Computed values

When LiSbO<sub>2</sub> (space group P4mm) is calculated with HSE06@PBE (remark: doubtful: the step to a band edge, which was taken from another method's bands, may not hold here), the calculated band gap is 1.97 eV.
We ran GW (G₀W₀@LDA) on KTaO<sub>3</sub> (space group Pm-3m) (-3.6% biaxial strain in the (001) plane, other dimensions held) and found that its calculated band gap is 3.79 eV. Measurements on unstrained KTaO3 (perovskite, cubic, Pm-3m) find a band gap of 3.62 eV (286 K, second of two analyses, Faraday effect).
We ran HSE06@PBE on alpha-Si3N4 (space group P31c) (+1.5% biaxial strain in the (0001) plane) and found that its calculated band gap is 5.83 eV. In the lab, unstrained Si3N4 (P31c) shows an optical gap of 5.6 eV (powder, diffuse reflectance edge).
We ran HSE06@PBE on Se2S (space group C2) (-2% biaxial strain in the (001) plane) and found that its calculated band gap is 1.40 eV.
When Ba<sub>2</sub>ZrTiSe<sub>6</sub> (space group Pmm2) (at 3 GPa) is calculated with DFT (PBE), the calculated band gap is 0.00 eV.
We ran DFT (PBE) on CHfSiO6 (space group P1) (+3% biaxial strain in the (100) plane, other dimensions held) and found that its calculated band gap is 4.58 eV.
We ran DFT (PBEsol) on Ge<sub>2</sub>Sc<sub>2</sub>Se<sub>2</sub>Te<sub>3</sub> (space group Cm) and found that its calculated band gap is 0.43 eV.
We ran HSE06 hybrid DFT on AgScTe<sub>2</sub> (space group P-4m2) (at 1 GPa) and found that its calculated band gap is 2.16 eV.
When rhombohedral BaTiO<sub>3</sub> (space group R3m) (+0.8% biaxial strain in the (0001) plane) is calculated with DFT (PBE), the calculated band gap is 2.66 eV. Measurements on unstrained BaTiO3 (P4mm) find a band gap of 3.05 eV (ceramic, 298 K).
We ran HSE06@PBE on MoSeTe (space group P-6m2) and found that its calculated band gap is 1.04 eV.
We ran optB88-vdW on PtHgIn (space group R3m) and found that its calculated band gap is 0.00 eV.
When Sn<sub>3</sub>SiGe<sub>5</sub>C<sub>9</sub> (space group P31m) (+2% biaxial strain in the (0001) plane, other dimensions held) is calculated with GLLB-SC, the calculated band gap is 2.31 eV.
We ran DFT-LDA on In<sub>4</sub>Sb<sub>3</sub>As (space group P-43m) (on the lattice of In4Sb3P) and found that its calculated band gap is 0.00 eV.
We ran LAK on fluorite TiO<sub>2</sub> and found that its calculated band gap is 1.71 eV. When TiO2 (anatase, I41/amd) is measured, the band gap is 3.2 eV (bulk).
We ran GW (G₀W₀@PBE) on Sn<sub>2</sub>CO<sub>6</sub> (space group C2) and found that its calculated band gap is 3.06 eV.
We ran DFT-LDA on AgAsO<sub>2</sub> (space group C2) (+1% uniaxial strain along [001]) and found that its calculated band gap is 2.21 eV.
When a 2D slab of SnGeSe<sub>2</sub> is calculated with PW91 (remark: doubtful: the k-points may have missed a band edge, or a crossing of bands), the calculated band gap is 1.05 eV.
We ran DFT (PBEsol) on Au<sub>3</sub>Ag<sub>2</sub>Sn (space group C2/m) (-1.5% biaxial strain in the (001) plane, other dimensions held) and found that its calculated band gap is 0.00 eV.
When SiGe (space group P-6m2) (+1.6% biaxial strain in the (0001) plane) is calculated with PBE0, the calculated band gap is 1.52 eV. Experiment gives Si0.5Ge0.5 (alloy, amorphous) an optical gap of 1.45 eV (film, hydrogenated a-Si,Ge:H, about 50 at.% Ge, glow discharge, Tauc plot).
We ran HSE06@PBE on LaYAl<sub>2</sub>O<sub>6</sub> (space group I-42m) and found that its calculated band gap is 5.46 eV.
We ran r2SCAN meta-GGA on α-Fe (+4.5% biaxial strain in the (111) plane) and found that its calculated band gap is 0.00 eV. Experimentally, unstrained Fe (Im-3m) has a band gap of 0 eV (a metal, no gap).
When Cd<sub>3</sub>HgSe<sub>4</sub> (space group Pm) is calculated with PBE+D4, the calculated band gap is 0.16 eV.
We ran PBE0 on SiZrO<sub>4</sub> (space group I-4m2) and found that its calculated band gap is 5.70 eV. When SiZrO4 (body-centred tetragonal, I41/amd) is measured, the band gap is 6.5 eV (approximate experimental value).
When Cu<sub>2</sub>InAlO<sub>4</sub> (space group P2/m) is calculated with r2SCAN meta-GGA, the calculated band gap is 1.40 eV.